Computed values

When In on the Ge site (In_Ge) in a sheet of ordered Sn0.5Ge0.5Se2 (25% In) is calculated with DFT (PBE) (remark: doubtful), the total magnetic moment per cell is 0.170 μ_B and the max. atomic spin moment m_s is 0.006 μ_B.

When B on the C site (B_C) in trigonal Ge7C (P-3m1) (16.7% B) is calculated with DFT (PBEsol), the unit cell dimension a is 3.820 Å, the unit-cell edge length c is 25.51 Å, the mean dopant-site bond length (CN = 4) is 2.251 Å and the volume change per atom is 0.081 %.

When Li4Zn4As3P (P-43m) is calculated with DFT-LDA, the birefringence Δn (n_e − n_o) is 0.000.

We ran CHGNet 0.3.0+D3(BJ) (machine-learned potential) on Cs2PdI6 (I4/mmm) and found that its V/N is 38.8 Å3/atom.

We ran DFT (PBE) on Ga substituting for Ge (site 3 of 3) in Ge3Si5 (R3m) (1 in 12) and found that its unit cell dimension a is 3.943 Å, its unit-cell edge length c is 38.73 Å, its mean dopant-site bond length (CN = 4) is 2.433 Å and its volume change per atom is 0.194 %.

Experimentally, bulk Sr (Fm-3m) has a band gap of 0 eV (a metal, no gap). When the (001) surface of Sr (Im-3m) (7.0 Å film) is calculated with DFT (PBEsol), the computed electronic band gap is 0.00 eV.

When P on the N site (P_N) in hexagonal ZrN (P63/mmc) (25% P) is calculated with DFT (PBEsol), the average DOS within approximately ±0.4 eV of the Fermi level is 0.442 states/eV per atom.

We ran PBE0 on neutral Si on the N site (Si_N) in chalcopyrite MgSiN2 (32-atom cell) and found that its computed gap between the highest occupied and lowest unoccupied levels is 1.570 eV, its total magnetic moment per cell is 1 μ_B and its max. atomic spin moment m_s is 0.248 μ_B.

In the lab, Cd0.5Zn0.5S0.5Se0.5 (wurtzite, P63mc) shows a band gap of 2.43 eV (film, 300 K, optical transmission). We ran PBE0@PBE on the (11-20) trigonal ordered Cd0.5Zn0.5S0.5Se0.5 surface (P3m1) (8.2 Å film) and found that its computed electronic band gap is 3.52 eV.

When Se on the S site (Se_S) in orthorhombic MnS (Cmc21) (1 in 16) is calculated with DFT (PBE), the unit cell dimension a is 3.915 Å, the b-axis lattice constant is 6.654 Å, the unit-cell edge length c is 6.420 Å, the mean dopant-site bond length (CN = 4) is 2.506 Å and the volume change per atom is 1.034 %.

We ran DFT (PBE) on the (010) surface of HfTiO4 (P21/m) (3.6 Å film) and found that its EA is 4.04 eV.

When the (0001) surface of Pt2Ga3 (P-3m1) (5.2 Å film) is calculated with MACE-MPA-0 (machine-learned potential), the surface formation energy is 0.83 J/m².

We ran r2SCAN meta-GGA on a (110)-oriented slab of Hf2Au (about 9 Å thick) and found that its average DOS within approximately ±0.2 eV of the Fermi level is 1.211 states/eV per atom.

When the (11-20) surface of MgZn2S3 (R3m) (3.8 Å film) is calculated with HSEsol, the EA is 2.85 eV.

When Si on the In site (Si_In) in zinc blende InSb (1 in 16) is calculated with MACE-MPA-0+D3(BJ) (machine-learned potential), the substitution energy is 0.87 eV.

When neutral interstitial Ge (Ge_i) in trigonal ordered Si0.5Ge0.5 (P3m1) (32-atom cell) is calculated with DFT (PBE) (remark: doubtful), the total magnetic moment per cell is 0.334 μ_B and the max. atomic spin moment m_s is 0.125 μ_B.